Computed values

GeO4Th (I4_1/amd), substitutional tantalum impurity at the thorium site, substitution level 1/6 by PBE0 (remark: doubtful: differences from other cells or methods may come from unequal k-meshes, smearings or other settings) => largest on-site spin moment 0.525 Bohr magnetons
Sr3CdIrO6 (strontium cadmium iridium oxide) (R-3c) by HSE06 => largest on-site spin moment 0.463 Bohr magnetons
ScBi2FeO6 (scandium bismuth iron oxide) (R3) by PBE (remark: not the ground state) => largest on-site spin moment 3.950 Bohr magnetons
monoclinic Cl3Cr, freestanding sheet, 1L by HSE03 => largest on-site spin moment 3.001 Bohr magnetons
Ge2SbScTe5 (P3m1), neutral tellurium vacancy (next to 3 Sc), cell size N_atoms = 36 by LDA => largest on-site spin moment 0.000 Bohr magnetons
MnSnAs2O8 (C2/m) by PBE => largest on-site spin moment 4.431 Bohr magnetons
In7P2As5 (R3m), neutral As vacancy (site 2 of 5), 42-atom cell by r2SCAN+D3(BJ) => largest on-site spin moment 0.067 Bohr magnetons
Sr2TiMoO6 (strontium titanium molybdenum oxide) (I4/m), substitutional iron impurity at the titanium site, substitution level 1/4 by HSE06 => largest on-site spin moment 3.820 Bohr magnetons
Na2MnCl4 (sodium manganese chloride) (Pbam) by revPBE => largest on-site spin moment 4.378 Bohr magnetons
CoV2O6 (cobalt vanadium oxide) (C2/m) by PBEsol => largest on-site spin moment 2.319 Bohr magnetons [measured: ordered moment 4.77 μB (for Co, 4 K, neutron powder diffraction)]
CoNiBr4 (cobalt nickel bromide) (C2/m) by PBE+U => largest on-site spin moment 2.591 Bohr magnetons
Cs2MnF6 (cesium manganese fluoride) (Fm-3m) by PBEsol => largest on-site spin moment 2.375 Bohr magnetons
Eu-In-Bi compound EuIn2Bi2 (P-3m1), (10-10) surface, film thickness 4.6 Å by PBEsol => largest on-site spin moment 6.832 Bohr magnetons
TiZr2NbO8 (titanium zirconium niobium oxide) (Pmmm) by revPBE => largest on-site spin moment 0.284 Bohr magnetons
Mg4CdCuO6 (magnesium cadmium copper oxide) (P2/m), neutral oxygen vacancy (site 4 of 4), cell size N_atoms = 24 by LDA => largest on-site spin moment 0.001 Bohr magnetons
KCl (potassium chloride) (Immm), substitutional oxygen impurity at the chlorine site, -1% (110) epitaxial strain, dopant fraction 1/16 by PBEsol (remark: doubtful) => largest on-site spin moment 0.940 Bohr magnetons
Fe3Co2 (Fmmm), (010) surface, 7.9 Å film by PBEsol => largest on-site spin moment 2.843 Bohr magnetons
CsFeS2 (cesium iron sulfide) (Imm2) by r2SCAN+rVV10 => largest on-site spin moment 3.267 Bohr magnetons
Fe-Ni compound Fe3Ni (Cmmm), (0 1 0) surface, film thickness 3.9 Å by PBEsol => largest on-site spin moment 2.729 Bohr magnetons
α-MnO4S by HSE06 => largest on-site spin moment 4.627 Bohr magnetons [measured: ordered moment 4.8 μB (for Mn, at 4.2 K, by neutron diffraction, on a polycrystal)]
NiBr2 (nickel bromide) (R-3m), freestanding sheet, 2-layer by LDA => largest on-site spin moment 1.346 Bohr magnetons
L10 NiFe (P4/mmm), (110) surface, 10.7 Å film by PBE => largest on-site spin moment 2.975 Bohr magnetons
Cd2IP (P3m1), neutral cadmium vacancy (4-fold site), cell size N_atoms = 36 by HSE06 => largest on-site spin moment 0.432 Bohr magnetons
KBa3Ru2O9 (P63/mmc) by LDA => largest on-site spin moment 1.432 Bohr magnetons